DFT results

Calculations on InAl3P4 [Amm2] (at 6 GPa) with r²SCAN (remark: without LO-TO splitting) yield a highest Γ-point phonon frequency of 474 cm^-1.

Experimentally, unstrained P (orthorhombic A17 black phosphorus, Cmce) has a highest zone-centre phonon of 467 cm⁻¹ (Raman). Calculations on orthorhombic black P (+3% shear strain between [100] and [001]) with r²SCAN+D3(BJ) (remark: without LO-TO splitting) yield a highest Γ-point phonon frequency of 483 cm^-1.